At the PBEsol level, the (100) surface of La1 Mg5 Y2 (I4/mmm) (7.9 Å film) shows an average DOS within approximately ±0.2 eV of the Fermi level of 1.153 states/eV per atom.

According to optB88-vdW, neutral Vac_Ca in Ba2 Ca1 Sn1 Te4 (P2/m) (32-atom cell, from the pure elements) (remark: doubtful: it includes the strain energy of another functional's geometry) has an E_form of 5.60 eV.

At the r2SCAN level, a thin film exposing the (110) face of Ru2 Ti3 W1 (about 9 Å thick) shows an average DOS within approximately ±0.2 eV of the Fermi level of 0.948 states/eV per atom.

At the HISS level, Ca1 Ge1 In1 (P6₃/mmc) shows an elastic tensor component C33 of 51.22 GPa, an elastic tensor component C44 of 35.53 GPa and a Poisson's ratio (Voigt–Reuss–Hill average) of 0.245.

According to PBEsol, Pd1 S1 Sn1 (Pca2₁) has a softest optical mode frequency at q = 0 (negative if unstable) of 82.25 cm^-1.

At the optPBE-vdW level, the (100) surface of Ag2CuSbTe4 (I-42m) (15.5 Å film) shows an average DOS within approximately ±0.2 eV of the Fermi level of 0.527 states/eV per atom.

According to PET-MAD-S 1.6 (machine-learned potential), Nb1 Ta4 W1 (P4/mmm) has a mean atomic volume of 17.7 Å3/atom.

At the DD-r2SCANH level, Sb_Mo (site 2 of 2) in β-magnesium molybdate (1 in 4) shows a calculated largest gap near EF of 3.525 eV, a calculated ε(lowest unoccupied) − ε(highest occupied) of 2.080 eV, a net spin magnetisation per cell of 1 μ_B and a maximum spin magnetic moment on a single atom of 0.470 μ_B. In the lab, MgMoO4 (C2/m) shows an optical gap of 4.97 eV (the energy at which the edge's Urbach tails converge, from 100 to 500 K, by optical absorption, on a single crystal).